Simulation summary

SevenNet-l3i5 (machine-learned potential) gives 2H-SiC (P63mc) (+2% biaxial strain in the (0001) plane) a volume of 10.8 Å³ per atom. Experiment gives unstrained SiC (P63mc) a volume of 10.34 Å³/atom (diffraction).
revPBE predicts that ordered CaTe$_{0.75}$S$_{0.25}$ (Pm$\bar{3}$m) has a directional harmonic mean hole mass ⟨1/m$_{h}$*⟩⁻¹ of 0.341 m0.
HSE06@PBE predicts that zinc(II) oxide (F$\bar{4}$3m) (biaxially strained by +0.75% in the (001) plane) has a calculated band gap of 2.41 eV. Experiment gives unstrained ZnO (zinc blende, F-43m) a band gap of 3.27 eV.
GW (G0W0 from PBE) gives rock-salt barium sulphide (biaxially strained by -1.5% in the (111) plane) a calculated smallest valence-to-conduction band gap at the same k-point of 3.516 eV. When unstrained BaS (NaCl structure, Fm-3m) is measured, the smallest direct gap is 3.94 eV (2 K, at X).